Calculated properties

NaO3V (space group P4mm) / r2SCAN / formation energy per atom: -2.4 eV per atom [experiment: NaO3V (C2/c): formation enthalpy = -1150 kJ/mol]
MnN5V4 (space group R3m) / r2SCAN / formation energy per atom: -1.2 eV per atom
LiNaTe (space group P6_3/mmc) / r2SCAN+rVV10 / formation energy per atom: -1.1 eV per atom
I6LiRhRu (space group Fdd2) / r2SCAN+rVV10 / formation energy per atom: -0.4 eV per atom